DFT results

| Formula | Space group | System | observed | Theory | Remark | Result |
|---|---|---|---|---|---|---|
| RbBiMgPdO6 | P312 | - | - | PBEsol, Reuss's bound at 300 K | - | PBEsol-calculated K_Reuss at 300 K 33.7 GPa |
| NaNiMnO4 | P2_1/m | - | - | r2SCAN+U | - | calculated density 4.21 g/cm^3; ΔE vs. competing phases 18 meV per atom |
| monoclinic ZrO2 | P21/c | - | density 5.73 g/cm³ (monoclinic), cohesive energy 7.562 eV per atom (monoclinic, 0 K) | r2SCAN+rVV10 | - | calculated density 5.84 g/cm^3; ΔE vs. competing phases -375 meV per atom; crystal binding energy relative to isolated atoms 7.69 eV per atom |
| KCrSe2 | R3m | - | KCrSe2 (R-3m): saturation moment per atom 0.6825 μB (in a saturating field, 2 K, vibrating-sample magnetometry) | r²SCAN | the magnetic order is undecided | largest site-resolved magnetic moment 3.00 μB; μ0M 0.37 T; min(E_non-FM) − EFM 0.0 meV per magnetic atom |
| VRuP | F-43m | - | - | r²SCAN | - | calculated density 6.88 g/cm^3; crystal binding energy relative to isolated atoms 5.41 eV per atom |
| Li2FeO3 | R-3c | - | - | r²SCAN | - | atomic volume 8 Å³/atom |
| NaTlPbO2 | C2/m | - | - | HSE06 | - | calculated band-gap energy 1.5 eV |
| Ag2CdFe2S5 | Cc | - | - | r²SCAN | - | magnetization M 0.0 μ_B/atom |
| KHCO3 | P2_1/c | - | volume 12.78 Å³/atom (diffraction) | r2SCAN+rVV10 | - | atomic volume 12 Å³/atom |
| SrHfO3 | R-3c | - | - | PBE0 | - | atomic volume 14 Å³/atom |
| Ca2CrO4 | Pnma | - | - | r2SCAN+U | the magnetic order is undecided | magnetization M 0.0 μ_B/atom |
| La2V2As2O3 | I4/mmm | - | - | r²SCAN | - | enthalpy of formation -2.4 eV per atom |
| TiF2 | P-31m | - | TiF2 (phase not stated): density 3.79 g/cm³ (powder, 298 K) | r2SCAN+U | - | calculated density 3.63 g/cm^3; ΔE vs. competing phases 116 meV per atom |
| MgNbB3H | Cmcm | nonmagnetic calculation | - | r²SCAN | - | calculated band-gap energy 0.0 eV |
| Suzuki-type Li6FeCl8 | - | - | - | r²SCAN | - | enthalpy of formation -1.9 eV per atom |
| U3Sb2As3 | I4/mmm | - | - | r2SCAN+rVV10 | - | enthalpy of formation -0.8 eV per atom |
| Mn2SnO6 | P4_2/mnm | - | - | r²SCAN | - | enthalpy of formation -1.9 eV per atom |
| LiMnO2 | P21/m | - | LiMnO2 (Pmmn): volume 9.23 Å³/atom (diffraction) | r2SCAN+U+rVV10 | - | atomic volume 9 Å³/atom |
| MnPd2F6 | Cmmm | - | - | r2SCAN+U | - | enthalpy of formation -1.9 eV per atom |
| MgFeSn6O8 | C2/m | nonmagnetic calculation | - | r2SCAN+rVV10 | - | calculated density 6.42 g/cm^3; crystal binding energy relative to isolated atoms 4.66 eV per atom |
| Cs3BP2 | R-3m | - | - | G₀W₀@r2SCAN | - | offset of the lowest direct bandgap above the fundamental bandgap in one-shot GW before excitonic corrections 0.07 eV |
| CsBaCl3 | Pnma | - | - | HSE06 | - | calculated smallest direct band-gap energy Eg,dir 6.51 eV |
| Fe4Ni3H3 | R3 | - | - | r²SCAN | - | calculated band-gap energy 0.0 eV |
| Sr2OsO5 | C2/m | - | - | r²SCAN | - | exothermicity of the CO2 uptake reaction 1.74 eV per molecule; CO2 mass uptake (step 1) 4.0 % |